First-principles data

formula	symmetry	experiment	method	remark	result
GeLi2Mn2O5	No. 36	-	r²SCAN+U	-	maximum atomic magnetic moment μ_max 3.99 Bohr magnetons; magnetic polarization J 0.00 T; magnetic energy difference ΔE = E_other − EFM (lowest-energy other order) -84 meV per magnetic atom
Ag2TiSnO6	P2/m	-	r²SCAN+rVV10	-	maximum atomic magnetic moment μ_max 0.38 Bohr magnetons; magnetic polarization J 0.00 T
KBa3La4V8O24	P4/mmm	-	DFT-r2SCAN	-	maximum atomic magnetic moment μ_max 1.02 Bohr magnetons; magnetic polarization J 0.00 T; abs(P(EF)) 0.00 %; magnetic energy difference ΔE = E_other − EFM (lowest-energy other order) -44 meV per magnetic atom
AlSe3Ti	No. 11	-	r²SCAN+U+rVV10	the magnetic order is undecided	maximum atomic magnetic moment μ_max 0.91 Bohr magnetons; magnetic polarization J 0.10 T; magnetic energy difference ΔE = E_other − EFM (lowest-energy other order) 0.0 meV per magnetic atom
Al2Cr5Si	No. 140	-	DFT-r2SCAN	-	maximum atomic magnetic moment μ_max 2.84 Bohr magnetons; magnetic polarization J 0.00 T; abs(P(EF)) 0.00 %
Mn3Ir	I4/mmm	Mn3Ir (phase not stated): ordered moment 2.6 μB (for Mn)	DFT-r2SCAN	-	maximum atomic magnetic moment μ_max 3.75 Bohr magnetons; magnetic polarization J 0.00 T; abs(P(EF)) 0.00 %; magnetic energy difference ΔE = E_other − EFM (lowest-energy other order) -278 meV per magnetic atom
MnP	No. 62	ordered moment 1.29 μB (for Mn, roughly, in the ferromagnetic phase), saturation moment per atom 0.6 μB (B31, 2S per Mn from saturation magnetization)	DFT-PBEsol	the magnetic order is undecided	maximum atomic magnetic moment μ_max 0.57 Bohr magnetons; magnetic polarization J 0.00 T; abs(P(EF)) 0.00 %; magnetic energy difference ΔE = E_other − EFM (lowest-energy other order) 0.0 meV per magnetic atom
Cl4OV2	No. 12	-	r²SCAN+U+rVV10	-	maximum atomic magnetic moment μ_max 1.43 Bohr magnetons; magnetic polarization J 0.00 T; magnetic energy difference ΔE = E_other − EFM (lowest-energy other order) -3 meV per magnetic atom
CoI7TiY	No. 2	-	r²SCAN+U+rVV10	the magnetic order is undecided	maximum atomic magnetic moment μ_max 2.62 Bohr magnetons; magnetic polarization J 0.00 T; magnetic energy difference ΔE = E_other − EFM (lowest-energy other order) -5 meV per magnetic atom
Co2LuTl	No. 51	-	DFT-r2SCAN	the magnetic order is undecided	maximum atomic magnetic moment μ_max 1.90 Bohr magnetons; magnetic polarization J 0.00 T; abs(P(EF)) 0.00 %; magnetic energy difference ΔE = E_other − EFM (lowest-energy other order) -4 meV per magnetic atom
CoMoF7	P-1	-	HSE06+D3	the magnetic order is undecided	maximum atomic magnetic moment μ_max 2.64 Bohr magnetons; magnetic polarization J 0.00 T; magnetic energy difference ΔE = E_other − EFM (lowest-energy other order) -17 meV per magnetic atom
Bi3NiO6	No. 14	-	r²SCAN+U+rVV10	-	maximum atomic magnetic moment μ_max 1.61 Bohr magnetons; magnetic polarization J 0.09 T; magnetic energy difference ΔE = E_other − EFM (lowest-energy other order) 46.9 meV per magnetic atom
Cu2O5PtRu	No. 10	-	DFT-r2SCAN	the magnetic order is undecided	maximum atomic magnetic moment μ_max 0.73 Bohr magnetons; magnetic polarization J 0.04 T; abs(P(EF)) 2 %
AlCu3LaO12Tc3	No. 11	-	r²SCAN+U	the magnetic order is undecided	maximum atomic magnetic moment μ_max 1.61 Bohr magnetons; magnetic polarization J 0.17 T; magnetic energy difference ΔE = E_other − EFM (lowest-energy other order) -166 meV per magnetic atom
GeIr2O6	P2/c	-	DFT-r2SCAN	the magnetic order is undecided	maximum atomic magnetic moment μ_max 0.29 Bohr magnetons; magnetic polarization J 0.02 T; abs(P(EF)) 5 %; magnetic energy difference ΔE = E_other − EFM (lowest-energy other order) -5 meV per magnetic atom
BCo7	No. 229	-	DFT-r2SCAN	-	maximum atomic magnetic moment μ_max 2.10 Bohr magnetons; magnetic polarization J 1.84 T; abs(P(EF)) 59 %; magnetic energy difference ΔE = E_other − EFM (lowest-energy other order) 144 meV per magnetic atom
Co3RhBi4	P-3m1	-	r²SCAN+rVV10	-	maximum atomic magnetic moment μ_max 1.64 Bohr magnetons; magnetic polarization J 0.34 T; abs(P(EF)) 8 %; magnetic energy difference ΔE = E_other − EFM (lowest-energy other order) 19 meV per magnetic atom
CoMn3P3	No. 12	-	r²SCAN+rVV10	-	maximum atomic magnetic moment μ_max 3.26 Bohr magnetons; magnetic polarization J 0.49 T; abs(P(EF)) 11 %; magnetic energy difference ΔE = E_other − EFM (lowest-energy other order) -34 meV per magnetic atom
MnZrSe3	P4/nmm	-	r²SCAN+rVV10	the magnetic order is undecided	maximum atomic magnetic moment μ_max 4.13 Bohr magnetons; magnetic polarization J 0.03 T; abs(P(EF)) 36 %; magnetic energy difference ΔE = E_other − EFM (lowest-energy other order) -2 meV per magnetic atom
Li4MgFe4Co2SiAs5	Cmm2	-	DFT-r2SCAN	-	maximum atomic magnetic moment μ_max 2.59 Bohr magnetons; magnetic polarization J 0.00 T; abs(P(EF)) 0.00 %
Co3In7	No. 229	-	DFT-r2SCAN	-	maximum atomic magnetic moment μ_max 1.45 Bohr magnetons; magnetic polarization J 0.00 T; abs(P(EF)) 0.00 %; magnetic energy difference ΔE = E_other − EFM (lowest-energy other order) -53 meV per magnetic atom
HoMnPS	No. 31	-	r²SCAN+rVV10	4f moments left out	maximum atomic magnetic moment μ_max 4.02 Bohr magnetons; magnetic polarization J 0.00 T; magnetic energy difference ΔE = E_other − EFM (lowest-energy other order) -253 meV per magnetic atom
CoLa2O6Sr	No. 4	-	r²SCAN+U	the magnetic order is undecided	maximum atomic magnetic moment μ_max 2.98 Bohr magnetons; magnetic polarization J 0.00 T; magnetic energy difference ΔE = E_other − EFM (lowest-energy other order) 0.0 meV per magnetic atom
Ga3Ge2Mg4Mn3	No. 187	-	DFT-r2SCAN	-	maximum atomic magnetic moment μ_max 3.57 Bohr magnetons; magnetic polarization J 0.00 T; abs(P(EF)) 0.00 %; magnetic energy difference ΔE = E_other − EFM (lowest-energy other order) -108.8 meV per magnetic atom